Calculated properties

With DFT-PBE, we obtain for rocksalt aluminum nitride (remark: without LO-TO splitting) a maximum zone-center phonon frequency (no LO-TO splitting) of 443 1/cm. As measured, AlN (F-43m) has a highest zone-centre phonon of 646 cm⁻¹ (film, infrared spectroscopic ellipsometry).
With SevenNet-l3i5 (machine-learned potential), we obtain for titanium tantalum niobium nitride (Ti2TaNb2N5) [C2/m] (remark: without LO-TO splitting) a maximum zone-center phonon frequency (no LO-TO splitting) of 575 1/cm.